{"formula": "GeIrMoSi", "sg": "Pmm2, No. 25", "case": "under an applied pressure of 3 GPa", "xc": "DFT-r2SCAN", "density of states within about 0.4 eV of the Fermi level [states/eV per atom]": 0.498}
{"formula": "Cu6SbAsSe8", "sg": "Amm2", "case": "-0.75% biaxial strain in the (001) plane", "xc": "DFT (LDA)", "density of states within about 0.4 eV of the Fermi level [states/eV per atom]": 0.385}
{"formula": "BGa3N8Sb4", "sg": "Pm, No. 6", "xc": "DFT-PBEsol", "density of states within about 0.4 eV of the Fermi level [states/eV per atom]": 0.198}
{"formula": "CInMn3", "sg": "Pm-3m, No. 221", "case": "NSP calculation", "xc": "DFT-PBEsol", "density of states within about 0.4 eV of the Fermi level [states/eV per atom]": 1.653, "energy relative to the ferromagnetic start [meV per Mn atom]": 175.6}
{"formula": "Si5Sn7", "sg": "P3m1, No. 156", "case": "under an applied pressure of 1.5 GPa", "xc": "DFT-PBE", "density of states within about 0.4 eV of the Fermi level [states/eV per atom]": 0.190}
{"formula": "BaFe2S3", "sg": "Cmcm, No. 63", "case": "applied [100]–[001] shear of +4.5%", "xc": "AM05", "density of states within about 0.4 eV of the Fermi level [states/eV per atom]": 0.627}
{"formula": "PbSiGe2", "sg": "P1", "case": "P1 order with 58% unlike pairs", "xc": "revTPSS", "density of states within about 0.4 eV of the Fermi level [states/eV per atom]": 0.127}
{"formula": "Fe2Ni9Pt", "sg": "P4/mmm, No. 123", "case": "-2% uniaxial strain parallel to [100]", "xc": "DFT-PBE", "density of states within about 0.4 eV of the Fermi level [states/eV per atom]": 1.091, "spin polarisation near the Fermi level [%]": -54.33, "largest spin moment on one atom [μB]": 2.891, "energy relative to the unstrained cell [meV/atom]": 2.131, "uniaxial stress, positive in tension [GPa]": -2.853}
{"formula": "Co9NbTa2", "sg": "P-3m1, No. 164", "case": "under an applied pressure of 5 GPa", "xc": "DFT-PBEsol", "density of states within about 0.4 eV of the Fermi level [states/eV per atom]": 1.051}
{"formula": "Al4ZrC4", "sg": "P-3m1", "case": "+1% uniaxial strain along [1-100]", "xc": "DFT-PBE", "density of states within about 0.4 eV of the Fermi level [states/eV per atom]": 0.121, "energy relative to the unstrained cell [meV/atom]": 1.049, "uniaxial stress, positive in tension [GPa]": 2.900}
{"formula": "Mo3PtS8", "sg": "P-6m2, No. 187", "xc": "r2SCAN+rVV10", "density of states within about 0.4 eV of the Fermi level [states/eV per atom]": 0.229}
{"formula": "Pt6Si6Zr", "sg": "P6/mmm, No. 191", "xc": "BLYP", "density of states within about 0.4 eV of the Fermi level [states/eV per atom]": 0.575}
{"formula": "S7SeTaW3", "sg": "P3m1, No. 156", "case": "(0001) plane strained biaxially by +3%, remaining dimensions unchanged", "xc": "PBE+D3(BJ)", "density of states within about 0.4 eV of the Fermi level [states/eV per atom]": 0.180, "energy relative to the unstrained cell [meV/atom]": 26.81, "mean in-plane stress, positive in tension [GPa]": 7.618}
{"formula": "MgHgTe10", "sg": "C2/m", "xc": "PBE+D3", "density of states within about 0.4 eV of the Fermi level [states/eV per atom]": 0.332}
{"formula": "Co3NiSi8", "sg": "Cmmm, No. 65", "case": "+4.5% uniaxial strain parallel to [100]", "xc": "PW91", "density of states within about 0.4 eV of the Fermi level [states/eV per atom]": 0.291}
{"formula": "NbRu11", "sg": "R32, No. 155", "xc": "PBEsol+SOC", "density of states within about 0.4 eV of the Fermi level [states/eV per atom]": 0.945}
{"formula": "Ru3Ni5Ge2Si2", "sg": "P3m1", "case": "-0.8% biaxial strain in the (0001) plane", "xc": "DFT-PBEsol", "density of states within about 0.4 eV of the Fermi level [states/eV per atom]": 0.629, "energy relative to the unstrained cell [meV/atom]": 2.072, "mean in-plane stress, positive in tension [GPa]": -3.468}
{"formula": "BiGeMg10", "sg": "C2, No. 5", "case": "(001) plane strained biaxially by +2.4%, remaining dimensions unchanged", "xc": "AM05", "density of states within about 0.4 eV of the Fermi level [states/eV per atom]": 0.444, "mean in-plane stress, positive in tension [GPa]": 2.021}
{"formula": "C2HfZr", "sg": "R-3m, No. 166", "xc": "revPBE", "density of states within about 0.4 eV of the Fermi level [states/eV per atom]": 0.153}
{"formula": "gamma-iron(II) orthosilicate", "sg": "Fd-3m, No. 227", "xc": "DFT-PBE", "density of states within about 0.4 eV of the Fermi level [states/eV per atom]": 0.428, "spin polarisation near the Fermi level [%]": -99.90, "largest spin moment on one atom [μB]": 3.583, "experiment": "Fe2SiO4 (Pnma): ordered moment 4 μB (for Fe, 4.2 K, Fe I site)"}
{"formula": "tungsten(VI) sulfide", "sg": "P6/mmm, No. 191", "case": "under an applied pressure of 4 GPa", "xc": "DFT-r2SCAN", "density of states within about 0.4 eV of the Fermi level [states/eV per atom]": 0.470}
{"formula": "AgAu2CuSn2", "sg": "Cmcm, No. 63", "case": "(001)-plane biaxial strain: +2.4%", "xc": "DFT-r2SCAN", "density of states within about 0.4 eV of the Fermi level [states/eV per atom]": 0.324, "mean in-plane stress, positive in tension [GPa]": 2.613}
{"formula": "Fe6Ge6Ti", "sg": "P6/mmm, No. 191", "xc": "DFT (LDA)", "density of states within about 0.4 eV of the Fermi level [states/eV per atom]": 1.048, "spin polarisation near the Fermi level [%]": -33.36, "largest spin moment on one atom [μB]": 1.364, "experiment": "ordered moment 1.68 μB (for Fe, 2 K, powder neutron diffraction)"}
{"formula": "HfPb3S9Sn2", "sg": "Cmmm, No. 65", "xc": "rVV10", "remark": "doubtful", "density of states within about 0.4 eV of the Fermi level [states/eV per atom]": 0.267}